DFT (r2SCAN) run on HfTi2 [P6/mmm] finished: volume = 19.1 A^3/atom
DFT (r2SCAN) run on La3Ga2CrO9 [P212121, no. 19] finished: volume = 11.8 A^3/atom
r²SCAN+rVV10 run on Rb3Sc8S12 [P2/m, no. 10], no spin finished: volume = 22.5 A^3/atom
DFT (r2SCAN) run on Ta14InGa3SnC10 [P3m1, no. 156] finished: volume = 13.5 A^3/atom
r²SCAN+rVV10 run on Hf3N4 [C2/m, no. 12] finished: volume = 13.0 A^3/atom [experiment: Hf3N4 (I-43d): volume = 10.75 Å³/atom (diffraction)]
DFT (r2SCAN) run on ZrIrGa2 [Cmcm, no. 63] finished: volume = 16.6 A^3/atom
DFT (r2SCAN) run on CaY4Sb4Te [I4/m] finished: volume = 30.4 A^3/atom
DFT (PBEsol) run on HfTiC2 [R-3m] finished: volume = 11.1 A^3/atom
r²SCAN+D4 run on GaAlIr2Te8 [P2/m] finished: volume = 25.4 A^3/atom
DFT (r2SCAN) run on SrCuBeGaSe4 [P31, no. 144] finished: volume = 23.0 A^3/atom
r²SCAN+rVV10 run on KY2InSe4 [P2/m, no. 10] finished: volume = 28.3 A^3/atom
DFT (r2SCAN) run on ZrNiGe [P-62m, no. 189] finished: volume = 15.6 A^3/atom
r²SCAN+rVV10 run on corundum-type Mg4Nb2O9 finished: volume = 10.7 A^3/atom [experiment: volume = 10.79 Å³/atom (diffraction)]
DFT (r2SCAN) run on CeCo2Si2 [I4/mmm, no. 139], no spin finished: volume = 14.9 A^3/atom [experiment: CeCo2Si2 (I4/mmm): volume = 15.34 Å³/atom (diffraction)]
DFT (r2SCAN) run on Ag3Ge5P6 [I-43m, no. 217] finished: volume = 19.9 A^3/atom [experiment: volume = 19.64 Å³/atom (diffraction)]
r²SCAN+rVV10 run on Li2AgSb [Cmcm, no. 63] finished: volume = 20.4 A^3/atom [experiment: Li2AgSb (F-43m): volume = 17.83 Å³/atom (diffraction)]